## LiWIr2 (R3m)
DFT-r2SCAN results
calculated band gap: 0.0 eV

## AcSi₃ (P6₃/mmc, No. 194)
DFT-r2SCAN results
calculated band gap: 0.0 eV

## Bi2HgS4 (Fd-3m)
DFT-r2SCAN results
calculated band gap: 0.2 eV
experimental value: Bi2HgS4 (C2/m): band gap = 1.41 eV (powder, diffuse reflectance)

## KAl(CN₂)₂ (I4/mcm, No. 140)
DFT-HSE06 results
calculated band gap: 5.1 eV